First-principles data

Crystal; Symmetry; Case; Method; Remark; Result; experiment
Zr2MoN3 (zirconium molybdenum nitride); P-3m1; -0.8% [0001] uniaxial strain; DFT-LDA; -; density of states within about 0.2 eV of the Fermi level 0.500 states/eV per atom; -
TiMoN2; P-3m1; +1% biaxial strain in the (0001) plane; r2SCAN meta-GGA; doubtful; density of states within about 0.2 eV of the Fermi level 0.320 states/eV per atom; -
BaLaFe2O6 (barium lanthanum iron oxide); Fm-3m; moments aligned ferromagnetically; DFT (PBEsol); -; "density of states within about 0.2 eV of the Fermi level 0.335 states/eV per atom; spin polarisation near the Fermi level -44.43 %; largest spin moment on one atom 2.796 μB"; -
Co; Fm-3m; at a pressure of 20 GPa; DFT (PBE); -; "density of states within about 0.2 eV of the Fermi level 1.102 states/eV per atom; mean Fermi velocity 3.839 10⁵ m/s; spin polarisation near the Fermi level -73.57 %; largest spin moment on one atom 1.599 μB; Drude plasma energy (mean over directions) 7.678 eV; resistivity times mean free path, ρλ (mean over directions) 4.357 10⁻¹⁶ Ω m²"; "Co (P63/mmc): product of resistivity and mean free path = 12.2 10⁻¹⁶ Ω m² (film, by Fuchs' model, Fuchs-Sondheimer fit of resistivity against thickness); Co (P63/mmc) at ambient pressure: plasma energy = 3.97 eV (Drude fit by eye to infrared optical constants); Co (cubic close-packed (fcc), nanocrystalline, Fm-3m): ordered moment = 1.8 μB (film, 21.6 nm, for Co, 300 K, SQUID magnetometry)"
WMoN2; P-3m1; +3.6% biaxial strain in the (0001) plane, other dimensions held; PBE+rVV10L; -; "density of states within about 0.2 eV of the Fermi level 0.487 states/eV per atom; mean Fermi velocity 6.645 10⁵ m/s; energy relative to the unstrained cell 60.46 meV/atom; mean in-plane stress, positive in tension 24.57 GPa"; -
TiPb2NbO6 (titanium lead niobium oxide); Pmm2; -; DFT (PBEsol); -; density of states within about 0.2 eV of the Fermi level 0.244 states/eV per atom; -
collapsed tetragonal CaFe2As2; I4/mmm; -; LDA (VWN); -; density of states within about 0.2 eV of the Fermi level 0.480 states/eV per atom; -
Pt2Si3C3Sn2; P3m1; under biaxial strain of -1.2% in the (11-20) plane; r2SCAN meta-GGA; -; density of states within about 0.2 eV of the Fermi level 0.235 states/eV per atom; -
AlP; P63/mmc; -; r2SCAN meta-GGA; -; "density of states within about 0.2 eV of the Fermi level 0.098 states/eV per atom; energy relative to the zinc blende structure 321.6 meV/atom"; -
Cu2BiSb (copper bismuth antimonide); P-6m2; -3% equibiaxial strain in (0001), other strain components zero; BLYP; -; "density of states within about 0.2 eV of the Fermi level 0.434 states/eV per atom; mean Fermi velocity 7.791 10⁵ m/s; energy relative to the unstrained cell 19.00 meV/atom; mean in-plane stress, positive in tension -4.844 GPa"; -
Rh-Ru-Al compound RhRu2Al6; C2/m; at a pressure of 15 GPa; DFT-LDA; doubtful; density of states within about 0.2 eV of the Fermi level 0.309 states/eV per atom; -
KLaSi4 (potassium lanthanum silicide); Pmmm; -; DFT (PBE); -; density of states within about 0.2 eV of the Fermi level 0.465 states/eV per atom; -
Ta4Si3Ge; Pmmm; -; DFT (PBE); -; density of states within about 0.2 eV of the Fermi level 0.416 states/eV per atom; -
BaSrRu2O6 (barium strontium ruthenium oxide); Amm2; under biaxial strain of -1.5% in the (100) plane; DFT (PBE); -; "density of states within about 0.2 eV of the Fermi level 0.636 states/eV per atom; spin polarisation near the Fermi level -8.53 %; largest spin moment on one atom 0.263 μB; energy relative to the unstrained cell 5.553 meV/atom; mean in-plane stress, positive in tension -4.391 GPa"; -
PtAl; P-6m2; -; DFT (PBEsol); -; "density of states within about 0.2 eV of the Fermi level 0.255 states/eV per atom; mean Fermi velocity 9.485 10⁵ m/s"; -
millerite-type NiSe; -; -; rev-vdW-DF2; -; density of states within about 0.2 eV of the Fermi level 0.548 states/eV per atom; -